First-principles data

r2SCANh run on Hg7InS6Cl5 (space group P-1), on the r2SCAN+rVV10 structure finished: calculated band-gap energy = 2.5 eV; vs measured: Hg7InS6Cl5 (triclinic): band gap 2.54 eV
PET-OMATPES (a learned potential that was trained on r2SCAN), at its own relaxed structure and not DFT's run on Heusler Ni2TiGa (space group Fm-3m) finished: cell volume per atom = 12 Å3/atom; vs measured: volume 12.71 Å³/atom (diffraction)